Computed values

crystal, space group, system, functional, remark, result, observed
In5P3Sb2, "Cm, monoclinic", "(001)-plane biaxial strain: +3.6%, cell clamped out of plane", MACE-MPA-0 (machine-learned potential), -, strain energy 26.75 meV atom⁻¹; average of the two in-plane principal stresses (tension taken as positive) 3.648 GPa, -
GdZn, "Pm-3m, cubic", under 4 GPa, GGA-PBE, -, length of lattice vector a 3.530 angstrom; ρ 8.401 g/cm^3; mean nearest-neighbor separation 3.057 angstrom; mean bond length between the Zn site and its 8 nearest neighbours 3.057 angstrom, "GdZn (CsCl type, Pm-3m) at ambient pressure: density 7.923 g/cm³ (powder, 302 K, X-ray diffraction); GdZn (CsCl-type cubic, Pm-3m) at ambient pressure: a = 3.604 Å (300 K, powder XRD)"
w-BN, -, under 2 GPa, GW (G0W0@PBE), -, calculated E_g 6.74 eV, "BN (hexagonal, P63/mmc) at ambient pressure: band gap 6.0 eV (direct)"
GeAl2Te4, R-3m, -, r²SCAN+D3(BJ), -, volume 27.6 Å^3/atom, -
AlB3N4, "Pmm2, orthorhombic", -, rev-vdW-DF2, -, volume 10.0 Å^3/atom, -
NaAgO2, "C2/m, monoclinic", -, HSE06@PBE, -, calculated E_g 2.30 eV, -
hexagonal GaN, -, "biaxial ε_∥ = -1%, (0001) plane", GGA-PBE, -, low-frequency dielectric constant 10.6, "unstrained GaN (wurtzite, P63mc): static permittivity 9"
AgGaOS, "Pmm2, orthorhombic", -, GGA-PBEsol, -, largest S–ligand distance in the first coordination shell 2.497 angstrom, -
SnPtSe4, -, ultrathin sheet, GGA-PBEsol, -, ionization energy 5.44 eV, -
orthorhombic perovskite SrZrO3, "Pnma, orthorhombic", -, MACE-MPA-0 (machine-learned potential), -, volume 14.4 Å^3/atom, volume 13.79 Å³/atom (diffraction)
MnP-type PtSi, -, under 12 GPa, PET-MAD-S 1.6 (machine-learned potential), -, frequency of the lowest Γ-point optical mode (negative values denote imaginary frequencies) 23.68 cm⁻¹, -
Nb3NiSe6, "P6322, hexagonal", -, GGA-PBE, not the ground state, calculated E_g 0.00 eV, -
BiSb, "R3m, rhombohedral", -, PBEsol+D3(BJ), doubtful: it includes the strain energy of another functional's geometry, energy relative to the P4/mmm phase -15.74 meV atom⁻¹, -
Ga2AlN3, "P63mc, hexagonal", "biaxial ε_∥ = -1%, (10-10) plane", MACE-MPA-0 (machine-learned potential), -, volume 11.2 Å^3/atom, -
Ga2NAs, "P3m1, trigonal", -, SCAN, -, volume 16.7 Å^3/atom, -
Ce2RuBiO6, "P4/mmm, tetragonal", -, SevenNet-0 (machine-learned potential), -, frequency of the lowest Γ-point optical mode (negative values denote imaginary frequencies) -284.9 cm⁻¹, -